DFT results

We ran PET-OMat-S+D3(BJ) (machine-learned potential) on a nanosheet of ZnPTe3 (C2/m, #12) (1 monolayer) and found that its ΔEf is 0.06 eV atom⁻¹.
We ran DFT (PBE) on the (010) surface of Y2AlSnSi2 (C2/m) (8.3 Å film) and found that its electron work function is 3.63 eV.
We ran hybrid DFT (HSE06) on the (110) surface of chalcopyrite CuInS2 (I-42d, #122) (9.9-Å-thick slab) and found that its theoretical bandgap energy is 1.61 eV. When bulk CuInS2 (chalcopyrite, I-42d) is measured, the band gap is 1.53 eV (single crystal, 300 K, spectroscopic ellipsometry).
We ran HSEsol on the (10-10) surface of SnC (P63mc, #186) (hydrogen-terminated film, 6.2 Å thick) and found that its valence band maximum below the vacuum level is 5.18 eV.
We ran PET-OMat-S+D3(BJ) (machine-learned potential) on a neutral missing Se atom (v_Se) in ordered GaTe0.5Se0.5 (P63mc, #186) (32-atom supercell, referenced to the pure elements) and found that its defect formation enthalpy ΔHf is 2.99 eV.
When a Sb-on-Ca substitution (Sb_Ca) in CaCdF4 (Pmmn, #59) (1 of 4 replaced) is calculated with DFT (PBE), the theoretical largest gap near EF is 2.966 eV and the theoretical energy gap between occupied and unoccupied states is 0.000 eV.
We ran DFT (PBEsol) on Li4Zn4As3P (P-43m, #215) and found that its bulk modulus K is 63 GPa.
When Zr4Ti4N5 (P-4m2, #115) is calculated with DFT (LDA), the density of states N(E) averaged over approximately EF ± 0.4 eV is 0.602 states/eV per atom.
We ran DFT (PBEsol) on the (10-10) surface of SiC (P63/mmc) (9.9 Å film) and found that its average nearest-neighbor distance is 1.994 angstrom, its geometric slab thickness excluding atomic radii is 8.860 angstrom and its shortest nearest-neighbor distance is 1.959 angstrom.
We ran DFT (LDA) on the (11-20) surface of CdHgSTe (R3m, #160) (4.4-Å-thick slab) (remark: doubtful: it includes the strain energy of another functional's geometry) and found that its surface energy σ is 0.31 J/m2.
We ran DFT (PBE) on CoNiSi4 (R-3m, #166) and found that its density of states N(E) averaged over approximately EF ± 0.4 eV is 0.206 states/eV per atom.
We ran DFT (r2SCAN) on SnGeSi2O8 (Pm, #6) and found that its theoretical largest gap near EF is 3.152 eV and its theoretical energy gap between occupied and unoccupied states is 3.152 eV.
When Si8GeC5Sn2 (P3m1) is calculated with MACE-MPA-0 (machine-learned potential) (remark: doubtful: the cell and its end members may not have kept one structure), the mixing energy relative to Si4Ge3Sn and Si4C3Sn in the P3m1 structure is 37.22 meV/atom.
When the (001) surface of TiB (Pnma) (4.5 Å film) is calculated with DFT (PBE), the electron work function is 3.85 eV.
When the (11-20) surface of In2GaSb3 (P3m1) (6.8 Å film) is calculated with DFT (LDA) (remark: doubtful: it includes the strain energy of another functional's geometry), the surface energy σ is 0.59 J/m2.
When a neutral P-on-Ga antisite defect (P_Ga) (site 2 of 3) in ordered Ga0.6Al0.4P (Cm, #8) (30-atom supercell, referenced to the pure elements) is calculated with DFT (LDA) (remark: doubtful: it includes the strain energy of another functional's geometry), the defect formation enthalpy ΔHf is 2.70 eV.
When hcp Pt (P63/mmc) is calculated with DFT (PBE), the density of states N(E) averaged over approximately EF ± 0.2 eV is 1.967 states/eV per atom and the ⟨vF⟩ is 3.613 10⁵ m/s.
We ran DFT (r2SCAN) on the (100) surface of Na2TeO3 (Pma2, #28) (5.3-Å-thick slab) (remark: doubtful) and found that its shortest nearest-neighbor distance is 1.887 angstrom.
When a Ba-on-Sr substitution (Ba_Sr) in SrNb3O6 (R3m, #160) (1 of 7 replaced) is calculated with DFT (PBEsol), the density of states N(E) averaged over approximately EF ± 0.4 eV is 0.431 states/eV per atom.
We ran PET-OMat-S (machine-learned potential) on the (10-10) surface of 2H-Si0.5Ge0.5 (hydrogen-terminated film, 16.9 Å thick) and found that its surface energy γ relative to the bulk crystal and gas-phase H2 is 0.145 J/m2.
When ordered Sn0.5Si0.5O2 (Cmmm, #65) is calculated with HSE06@PBE, the theoretical direct band gap is 4.324 eV.
We ran DFT (PBE) on the (010) surface of TiSe (Pnma, #62) (6.8-Å-thick slab) and found that its electron work function is 3.98 eV.
We ran AM05 on a Cu-on-Ni substitution (Cu_Ni) in K2NiF4 (I4/mmm, #139) (1 of 4 replaced) and found that its net spin magnetic moment per cell is 1 Bohr magnetons and its highest spin magnetic moment among all atomic sites is 1.506 Bohr magnetons.
We ran rev-vdW-DF2 on LiSbO2 (P4mm, #99) and found that its lattice constant a is 3.794 angstrom, its c is 4.059 angstrom, its ρ_calc is 4.566 g/cm^3, its average nearest-neighbor distance is 1.997 angstrom and its average spacing between adjacent layers is 4.059 angstrom.
We ran DFT (r2SCAN) on a nanosheet of C2As2Te and found that its electron work function is 4.80 eV.
We ran DFT (PBE) on the (110) surface of TiNi2AuZn2 (P4mm) (6.3 Å film) and found that its surface energy σ is 1.32 J/m2.
When P substituting for S in a sheet of MoS2 (1 in 24) is calculated with DFT (PBEsol), the lattice constant a is 3.150 angstrom, the thickness excluding van der Waals radii is 3.114 angstrom, the ⟨d⟩ from the doped site to its 3 NNs is 2.379 angstrom and the ΔA_atom/A_atom is 0.664 %.
We ran DFT (PBE) on a neutral Si-on-Cr antisite defect (Si_Cr) in A15 Cr3Si (32-atom cell, Si-rich growth conditions) and found that its defect formation enthalpy ΔHf is 0.49 eV.
When a neutral Ga-on-P antisite defect (Ga_P) (next to 3 Al and 1 Ga) in GaAlNP (P3m1, #156) (+0.8% biaxial strain in the (0001) plane, 32-atom supercell) is calculated with DFT (PBE), the average nearest-neighbor outward relaxation at the defect site is 0.069 angstrom and the largest host-atom relaxation distance is 0.093 angstrom.
When the (100) surface of Ag3PS4 (Pmn21, #31) (7.5-Å-thick slab) is calculated with DFT (PBE), the electron affinity (EA) is 3.70 eV.
When Mg substituting for Zn (next to 5 Pt and 1 Zn) in Pt3Zn3Ge2 (Pm) (1 in 12) is calculated with DFT (PBE), the density of states N(E) averaged over approximately EF ± 0.4 eV is 0.318 states/eV per atom.
We ran DFT (PBEsol) on ordered Zn0.5Cd0.5Te (Pm, #6) (remark: doubtful) and found that its static dielectric constant ε0 is 12.1.